{"compound": "BaIrSnO6", "space_group": "P312", "system": "on the lattice of BaIrGeO6", "method": "DFT (PBEsol)", "remark": "without LO-TO splitting", "highest-frequency Γ mode without LO–TO splitting [cm^-1]": 721}
{"compound": "Ga7AlS8", "space_group": "P3m1", "method": "rVV10", "remark": "without LO-TO splitting", "highest-frequency Γ mode without LO–TO splitting [cm^-1]": 436}
{"compound": "CoZnSi", "space_group": "P21/m", "method": "SevenNet-0 (machine-learned potential)", "remark": "without LO-TO splitting", "highest-frequency Γ mode without LO–TO splitting [cm^-1]": 426}
{"compound": "alpha-PbO2-type GeO2", "space_group": "Pbcn", "system": "+0.75% biaxial strain in the (001) plane", "method": "DFT (PBEsol)", "remark": "without LO-TO splitting", "highest-frequency Γ mode without LO–TO splitting [cm^-1]": 770, "experimental value": "unstrained GeO2 (rutile-type, P42/mnm): highest zone-centre phonon = 873 cm⁻¹ (300 K, micro-Raman spectroscopy)"}
{"compound": "Rb2MnCl4Br2", "space_group": "I4/mmm", "method": "BLYP", "remark": "without LO-TO splitting", "highest-frequency Γ mode without LO–TO splitting [cm^-1]": 316}
{"compound": "BaSrPdAg", "space_group": "F-43m", "method": "WC", "remark": "without LO-TO splitting", "highest-frequency Γ mode without LO–TO splitting [cm^-1]": 120}
{"compound": "Al4AuCu", "space_group": "I422", "method": "EAM (force field)", "remark": "without LO-TO splitting", "highest-frequency Γ mode without LO–TO splitting [cm^-1]": 260}
{"compound": "SrCu2Sn2", "space_group": "C2/m", "system": "+2% uniaxial strain along [001], other dimensions held", "method": "PET-MAD-S 1.6 (machine-learned potential)", "remark": "without LO-TO splitting", "highest-frequency Γ mode without LO–TO splitting [cm^-1]": 195}
{"compound": "BaTl2S2Se2", "space_group": "Cccm", "method": "DFT (PBEsol)", "remark": "without LO-TO splitting", "highest-frequency Γ mode without LO–TO splitting [cm^-1]": 294}
{"compound": "Hf2TiRu3Fe3Sn3", "space_group": "Imm2", "system": "on the lattice of Hf2TiRu3Fe3Ge3", "method": "SevenNet-0 (machine-learned potential)", "remark": "without LO-TO splitting", "highest-frequency Γ mode without LO–TO splitting [cm^-1]": 262}
{"compound": "PdAuIn2", "space_group": "P-3m1", "method": "DFT (PBEsol)", "remark": "without LO-TO splitting", "highest-frequency Γ mode without LO–TO splitting [cm^-1]": 197}
{"compound": "MgZn3S2Te2", "space_group": "R3m", "method": "DFT (PBEsol)", "remark": "without LO-TO splitting", "highest-frequency Γ mode without LO–TO splitting [cm^-1]": 329}
{"compound": "BaSrNb2O6", "space_group": "Fm-3m", "system": "at 5 GPa", "method": "DFT (PBEsol)", "remark": "without LO-TO splitting", "highest-frequency Γ mode without LO–TO splitting [cm^-1]": 775}
{"compound": "RbBe2F5", "space_group": "C2", "system": "+2.25% shear strain between [001] and [010]", "method": "DFT (PBEsol)", "remark": "without LO-TO splitting", "highest-frequency Γ mode without LO–TO splitting [cm^-1]": 951}
{"compound": "Bi4SOSe2Cl4", "space_group": "Cm", "method": "r2SCAN+D3(BJ)", "remark": "without LO-TO splitting", "highest-frequency Γ mode without LO–TO splitting [cm^-1]": 466}
{"compound": "Au2CuSbSe4", "space_group": "I-42m", "method": "MACE-MPA-0 (machine-learned potential)", "remark": "without LO-TO splitting", "highest-frequency Γ mode without LO–TO splitting [cm^-1]": 158}
{"compound": "Li2SiSe3", "space_group": "Cc", "system": "on the lattice of Li2SiS3", "method": "DFT (PBEsol)", "remark": "without LO-TO splitting", "highest-frequency Γ mode without LO–TO splitting [cm^-1]": 501}
{"compound": "wurtzite ZnO", "space_group": "P63mc", "system": "-1.2% biaxial strain in the (10-10) plane", "method": "r2SCAN meta-GGA", "remark": "without LO-TO splitting", "highest-frequency Γ mode without LO–TO splitting [cm^-1]": 548, "experimental value": "ZnO (P63mc): highest zone-centre phonon = 552 cm⁻¹ (the silent B1 mode, at 10 K, by inelastic neutron scattering, on a single crystal)"}
{"compound": "VC2", "space_group": "P6/mmm", "system": "on the lattice of VB2", "method": "AM05", "remark": "without LO-TO splitting", "highest-frequency Γ mode without LO–TO splitting [cm^-1]": 400}
{"compound": "NaICl2", "space_group": "P63/mmc", "method": "PBEsol+D3(BJ)", "remark": "without LO-TO splitting", "highest-frequency Γ mode without LO–TO splitting [cm^-1]": 304}
{"compound": "LuSc2InN4", "space_group": "Pmmm", "method": "r2SCAN meta-GGA", "remark": "without LO-TO splitting", "highest-frequency Γ mode without LO–TO splitting [cm^-1]": 618}
{"compound": "BaRaCaSeO6", "space_group": "F-43m", "method": "PET-MAD-S 1.6 (machine-learned potential)", "remark": "without LO-TO splitting", "highest-frequency Γ mode without LO–TO splitting [cm^-1]": 680}
{"compound": "zincblende InN", "method": "vdW-DF2", "remark": "without LO-TO splitting", "highest-frequency Γ mode without LO–TO splitting [cm^-1]": 407, "experimental value": "InN (F-43m): highest zone-centre phonon = 457 cm⁻¹ (film, Raman scattering)"}
{"compound": "MgTlP", "space_group": "P4/nmm", "method": "PET-OMAD-S (machine-learned potential)", "remark": "without LO-TO splitting", "highest-frequency Γ mode without LO–TO splitting [cm^-1]": 301}
{"compound": "Zr4N4At3Br", "space_group": "Fmm2", "method": "r2SCAN+D3(BJ)", "remark": "without LO-TO splitting", "highest-frequency Γ mode without LO–TO splitting [cm^-1]": 758}
{"compound": "Li2Be2PSb", "space_group": "P4mm", "method": "DFT (PBEsol)", "remark": "without LO-TO splitting", "highest-frequency Γ mode without LO–TO splitting [cm^-1]": 545}
{"compound": "Cs3RbS2", "space_group": "P-4m2", "method": "DFT-LDA", "remark": "without LO-TO splitting", "highest-frequency Γ mode without LO–TO splitting [cm^-1]": 193}
{"compound": "Sn4SSe3", "space_group": "Pmmm", "method": "r2SCAN meta-GGA", "remark": "without LO-TO splitting", "highest-frequency Γ mode without LO–TO splitting [cm^-1]": 172}
{"compound": "Rh2O3(II)-type In2O3", "system": "-1.5% uniaxial strain along [010]", "method": "DFT (PBEsol)", "remark": "without LO-TO splitting", "highest-frequency Γ mode without LO–TO splitting [cm^-1]": 602, "experimental value": "unstrained In2O3 (cubic bixbyite, Ia-3): highest zone-centre phonon = 628 cm⁻¹ (powder, 300 K, Raman scattering)"}
{"compound": "La3In2", "space_group": "I4/mmm", "method": "DFT (PBEsol)", "remark": "without LO-TO splitting", "highest-frequency Γ mode without LO–TO splitting [cm^-1]": 111}
{"compound": "Fe3GaN", "space_group": "Pm-3m", "method": "r2SCAN meta-GGA", "remark": "doubtful: two programs disagree under PBEsol; without LO-TO splitting", "highest-frequency Γ mode without LO–TO splitting [cm^-1]": 581}
{"compound": "Sc2InAl3N6", "space_group": "P-3m1", "method": "HSE06 hybrid DFT", "remark": "without LO-TO splitting", "highest-frequency Γ mode without LO–TO splitting [cm^-1]": 776}